Calculated properties

1. Cl1 Cs1 F2 (space group Pnma): hybrid DFT (HSE06) theoretical direct gap Eg^dir 6.05 eV, theoretical density 3.40 g/cm³, E_hull (compound itself excluded from the hull) 17 meV/atom
2. Al1 Re1 Si1 (space group C2/m): hybrid DFT (HSE06) theoretical direct gap Eg^dir 1.07 eV
3. K7 Rb5 Se6 (space group Amm2): r2SCAN+rVV10 theoretical direct gap Eg^dir 2.09 eV
4. LaRhO3 (space group Pnma): hybrid DFT (HSE06) theoretical direct gap Eg^dir 2.13 eV; vs experimental value: band gap 1.35 eV
5. 2H-LiNbSe2: hybrid DFT (HSE06) theoretical direct gap Eg^dir 1.73 eV
6. antifluorite Na2Se (space group Fm-3m): hybrid DFT (HSE06) theoretical direct gap Eg^dir 3.00 eV
7. Ag1 I2 K1 (space group I4/mcm): hybrid DFT (HSE06) theoretical direct gap Eg^dir 3.68 eV, theoretical band gap in the presence of spin-orbit coupling 3.38 eV
8. Li2PtH4 (space group I4/mmm): r2SCAN+rVV10 theoretical direct gap Eg^dir 2.67 eV
9. RbAg2VS4 (space group I-42m): hybrid DFT (HSE06) theoretical direct gap Eg^dir 0.57 eV
10. Ba1 K2 Si1 Te4 (space group I-42m): hybrid DFT (HSE06) theoretical direct gap Eg^dir 1.81 eV
11. K8(BO3)2(O2) (space group C2/m): hybrid DFT (HSE06) theoretical direct gap Eg^dir 3.77 eV
12. H2 La1 Na1 O3 (space group P-1): hybrid DFT (HSE06) theoretical direct gap Eg^dir 5.40 eV, theoretical density 4.24 g/cm³, E_hull (compound itself excluded from the hull) 47 meV/atom
13. I1 Mg2 Sb1 (space group I-42d): hybrid DFT (HSE06) theoretical direct gap Eg^dir 2.44 eV
14. Ag1 Ge3 Sb1 Te5 (space group R3m): hybrid DFT (HSE06) theoretical direct gap Eg^dir 0.92 eV
15. Ba1 H4 Pt1 (space group C2/c): hybrid DFT (HSE06) theoretical direct gap Eg^dir 3.89 eV
16. Bi3 Cl4 Lu1 O4 (space group Amm2): hybrid DFT (HSE06) theoretical direct gap Eg^dir 3.85 eV
17. Hg1 Rb6 Se4 (space group P6_3mc): hybrid DFT (HSE06) theoretical direct gap Eg^dir 2.19 eV, theoretical band gap in the presence of spin-orbit coupling 2.11 eV
18. C4 Cd1 Hg1 N4 S4 (space group I-4): hybrid DFT (HSE06) theoretical direct gap Eg^dir 3.73 eV; vs experimental value: band gap 3.27 eV
19. Ge3As2Te6 (space group R-3m): hybrid DFT (HSE06) theoretical direct gap Eg^dir 0.42 eV
20. Br6 Cs1 Rb1 (space group P2_1): hybrid DFT (HSE06) theoretical direct gap Eg^dir 2.89 eV
21. Cl1 H1 Si1 (space group Pnma): hybrid DFT (HSE06) theoretical direct gap Eg^dir 3.39 eV
22. ThZrF8 (space group P-4): DFT (r2SCAN) theoretical direct gap Eg^dir 6.49 eV
23. S2 Sb2 Se1 (space group P3m1): hybrid DFT (HSE06) theoretical direct gap Eg^dir 0.87 eV; vs experimental value: S2 Sb2 Se1 (alloy, Pnma): band gap 1.42 eV (film, optical transmission)
24. K4 Mg1 Sb2 (space group R-3m): hybrid DFT (HSE06) theoretical direct gap Eg^dir 1.26 eV